First-principles data

compound & symmetry & system & method & remark & result & experiment \\
\hline
CoNi3Ge2Si2 & Pmm2 & -2.4% uniaxial strain along [010] & PET-OMat-S (machine-learned potential) & doubtful & energy relative to the unstrained cell 0.479 meV/atom; uniaxial stress, positive in tension -0.554 GPa & - \\
HfSiO4 & Cmmm & biaxial ε_∥ = +1.2%, (100) plane & DFT (PBE) & - & volume 10.5 Å³ per atom & unstrained HfSiO4 (I41/amd): volume 10.73 Å³/atom (diffraction) \\
WN & P6_3/mmc & - & DFT (PBEsol) & - & volume 10.0 Å³ per atom & WN (P-6m2): volume 10.23 Å³/atom (diffraction) \\
ScInO3 & C2/m & - & MACE-MPA-0 (machine-learned potential) & - & lowest optical phonon at the zone centre (negative if imaginary) 46.39 cm⁻¹ & - \\